First-principles data

With DFT-HSE06, we obtain for La$_4$O$_4$Se$_3$ (space group Amm2) a calculated band gap of 2.23 eV. In experiments on it, the optical gap is 1.9 eV (roughly, at an unstated temperature, by diffuse reflectance).
With DFT-HSE06, we obtain for CuB₁₁S₁₂O₅₄ (space group P1, triclinic) a calculated band gap of 1.88 eV.
With evGW0, we obtain for MgScAlO4 (space group R3m) a calculated band gap of 7.39 eV.
Calculations on Pb$_8$CrTi$_7$O$_{24}$ (space group Pm-3m) with DFT-HSE06 yield a calculated band gap of 1.29 eV.
With DFT-r2SCAN, we obtain for KBiP₂S₆ (space group P2₁, monoclinic) a calculated band gap of 2.53 eV. Experimentally, it has an optical gap of 2.3 eV (give or take 0.1, at room temperature, by diffuse reflectance, on a powder).
Calculations on Hg2Cd2ZnTe5 (space group Cm) with r2SCAN+rVV10 yield a calculated band gap of 0.52 eV.
With DFT-HSE06, we obtain for K$_2$B$_2$S$_7$ (space group C2/c) a calculated band gap of 3.75 eV.
Calculations on Al$_{31}$HfO$_{48}$ (space group R3) with DFT-HSE06 yield a calculated band gap of 1.49 eV.